DFT results

Within r²SCAN, Ta$_2$MoC$_3$ (space group Immm) is found to have a calculated E$_g$ of 0.00 eV.
SrPb$_2$SbAs (space group R3m) was studied in HSE06, where its calculated E$_g$ equals 0.46 eV.
Nb$_3$VO$_{10}$ (space group P-4) was studied in HSE06, where its calculated E$_g$ equals 3.53 eV.
W$_2$SeS$_3$ (space group P6$_3$/mmc) was studied in HSE06, where its calculated E$_g$ equals 1.69 eV.
KYNb$_3$Cl$_{13}$ (space group P3) was studied in HSE06, where its calculated E$_g$ equals 1.82 eV.
Within HSE06, LaSb$_3$O$_9$ (space group P2$_1$/m) is found to have a calculated E$_g$ of 3.31 eV.
Within r²SCAN, Ni is found to have a calculated E$_g$ of 0.00 eV. Experimentally, Ni (Fm-3m) has a band gap of 0 eV (a metal, no gap).
Na3Bi2O6 (space group P2/c) was studied in HSE06, where its calculated E$_g$ equals 0.17 eV.
Within PBE0, CaZn(CO$_3$)$_2$ (space group P-42$_1$m) is found to have a calculated E$_g$ of 6.45 eV.
Within HSE06, Sc$_3$B$_5$O$_{12}$ (space group Pmna) is found to have a calculated E$_g$ of 6.02 eV.
Within DD-r²SCANH with spin-orbit coupling, AgCdInSe$_3$ (space group Cm) is found to have a calculated E$_g$ of 0.83 eV.
Si$_{31}$P$_2$Se$_{31}$S$_{32}$ (space group P1) was studied in HSE06, where its calculated E$_g$ equals 1.40 eV.
Within HSE06, UO2(SO4) (space group C2/m) is found to have a calculated E$_g$ of 4.75 eV.
Within HSE06, CoNi$_5$Cu$_5$ZnH$_6$ (space group Pmmm) is found to have a calculated E$_g$ of 0.00 eV.
Within r²SCAN+rVV10, Ba$_4$AgSbTe$_2$ (space group P4/mmm) is found to have a calculated E$_g$ of 0.05 eV.
Within HSE06, Sr4Ag2O5 (space group C2/m) is found to have a calculated E$_g$ of 3.25 eV.